Computed values

formula; space group; case; theory; remark; S-wave velocity of the polycrystalline material [km/s]; Debye temperature from elastic constants [K]; measured
NiV2S4; C2/m; lattice fixed to that of NiAl2S4; PBEsol; -; 3.053; 399.9; -
MnFe8Co3Pd4; P4mm; -; r2SCAN; -; 2.998; 426.2; -
CaPd5AlGa; Cmcm; -; PET-OMAD-S (machine-learned potential); -; 2.399; 321.2; -
Cd3SbBr3; Pm; -; PBEsol; -; 1.040; 104.5; -
Na2BrI; R-3m; -; r2SCAN; -; 1.827; 194.3; -
Ga4SnSb2Te; Cm; -; PET-MAD-S 1.6 (machine-learned potential); -; 2.057; 219.7; -
BeZnSeTe; I-4m2; -; PET-OMAD-S (machine-learned potential); -; 2.487; 293.2; -
AgZn2GaO4; Aem2; -; SevenNet-0 (machine-learned potential); -; 2.230; 316.7; -
Fe4ZnGaN2; P-6m2; -; PBEsol; doubtful: it relaxed to a cell whose proportions differ from the given one's by over 8%; 3.249; 498.0; -
Ge2Bi2Te5; P1; ordered, space group P1, 61% unlike pairs; PET-OMat-S (machine-learned potential); -; 1.421; 144.5; -
Cd2HgZnSe4; Imm2; -; Stillinger-Weber (force field); -; 2.102; 234.1; -
Cs2KRbS6; Cm; -; PBEsol; -; 1.624; 172.8; -
Ti3MoRu3Co; P4mm; -; r2SCAN; -; 3.492; 479.2; -
Zn2SnAs3; Cm; Cm order; MACE-MPA-0 (machine-learned potential); -; 1.915; 217.4; -
gold; Cmcm; -; r2SCAN; -; 1.089; 141.6; "Au (Fm-3m): transverse speed of sound = 1.19 km/s (polycrystal); Au (fcc, Fm-3m): Debye temperature = 165 K"
NaBiSn2O6; C2/m; -; PBEsol; -; 2.253; 293.0; -
TaIr3; Pmmn; -; PBEsol; -; 3.045; 411.4; -
CaIn2GeO6; R3; ordered, space group R3, 60% unlike pairs; MACE-MPA-0 (machine-learned potential); -; 3.169; 442.8; -
MnPd2Pt9; P4/mmm; -; PBEsol; -; 2.093; 286.0; -
Cu3AsS4; Pc; -; PET-OMat-S (machine-learned potential); -; 2.068; 261.3; Cu3AsS4 (phase not stated): transverse speed of sound = 3.3 km/s (298 K, ultrasound)
indium germanate; C2/m; 9 GPa; PBEsol; -; 2.852; 414.9; -
GaAl4Sb2As3; I-4m2; -; SG4; -; 2.805; 318.0; -
AgCuIn2S4; I-42m; -; N12; -; 2.164; 257.3; -
Mg4Pd3Cu; Cmcm; -; PET-MAD-S 1.6 (machine-learned potential); -; 2.108; 282.7; -